Computed values

r²SCAN predicts that Ti4InSiN2 (space group P-6m2) has a resistivity at 300 K of 38.6 μΩ cm.

PBEsol gives LaZrPd₂ (space group No. 123) (remark: doubtful) a mean Fermi velocity of 3.585 10⁵ m/s.

PBEsol gives CeMnSi (space group P4/nmm) a lattice constant a of 4.095 Å, a lattice constant c of 6.390 Å, a density of 6.915 g/cm³, a mean distance to the nearest neighbour of 2.511 Å and a mean distance from Si to its 4 nearest neighbours of 2.354 Å. Experimentally, it has a = 4.125 Å.

PBEsol gives ordered Cs₁.₅K₀.₅Se (space group No. 115) a formation energy of -1.07 eV/atom.